Computed values

1. In2Al4P3As3 (space group P3m1), -1% biaxial strain in the (0001) plane: HSE06 calculated energy band gap 1.28 eV
2. Ge₆Se₂Te₃S (space group C2, monoclinic): SevenNet-l3i5 (machine-learned potential) (remark: without LO-TO splitting) highest optical phonon frequency at Γ 243 1/cm
3. MgSc3Ir2 (space group P4/mmm): SCAN DOS near EF (about ±0.2 eV) 0.378 states/eV per atom
4. Mg₂CdNd (space group Fm3̄m, cubic): PBEsol+U highest phonon frequency at q = 0 for the cell used in the calculation 204.9 1/cm, alloy formation enthalpy from the Fm3̄m parent compounds Mg₃Nd and Cd₃Nd -8.480 meV per atom
5. MgLaPd2 (space group P4/mmm): PBEsol ΔHf -0.66 eV/atom
6. tetragonal potassium niobium oxide, +1% axial strain in the [001] direction: SevenNet-l3i5 (machine-learned potential) atomic volume 13.8 Å³ per atom; vs lab value: unstrained KNbO3 (P4mm): volume 12.98 Å³/atom (diffraction)
7. B2 ruthenium aluminide, -2.4% axial strain in the [001] direction: r2SCAN+SOC DOS near EF (about ±0.2 eV) 0.733 states/eV per atom, mean magnitude of the group velocity on the Fermi surface 5.842 10⁵ m/s, orientationally averaged unscreened plasma frequency 7.955 eV, ħω_p,ab 7.912 eV, c-axis Drude plasma frequency 8.042 eV, orientationally averaged ρλ figure of merit 5.673 10⁻¹⁶ Ω m²
8. NaCdCl₃ (space group Pm3̄m, cubic): PBEsol calculated energy band gap 1.70 eV
9. Co₂Sn₂Ge (space group P3̄m1, trigonal), cell parameters taken from Co₂Al₂Ge: PBEsol calculated energy band gap 0.00 eV
10. Pb₃MgSeTe₃ (space group Amm2, orthorhombic): PBEsol ΔHf -0.51 eV/atom
11. CuInCl₄ (space group I4̄, tetragonal): vdW-DF-cx C33 20.02 GPa, C44 9.45 GPa, Hill-averaged Poisson ratio 0.286, longitudinal wave velocity of the polycrystalline aggregate 2.456 km s⁻¹, transverse sound velocity vt of the polycrystalline aggregate 1.343 km s⁻¹, elastic-constant Debye temperature TD 151.9 K
12. InGa₂N₂As (space group P3m1, trigonal): PBEsol ΔHf -0.11 eV/atom
13. ReRh₂ (space group Cmcm, orthorhombic): HSE06 atomic volume 13.6 Å³ per atom
14. rock-salt ZrN (space group Fm-3m), +1.5% uniaxial strain along [111]: PBEsol in-plane ρλ product 6.757 10⁻¹⁶ Ω m², (ρλ)_c 6.621 10⁻¹⁶ Ω m², strain energy per atom 2.660 meV per atom, uniaxial stress (tension positive) 4.853 GPa
15. AlBP₂ (space group Pmc2₁, orthorhombic): PBEsol atomic volume 15.7 Å³ per atom
16. NaBeSb (space group P6̄m2, hexagonal): PBEsol lowest ω_opt(Γ) (< 0 if imaginary) 103.9 1/cm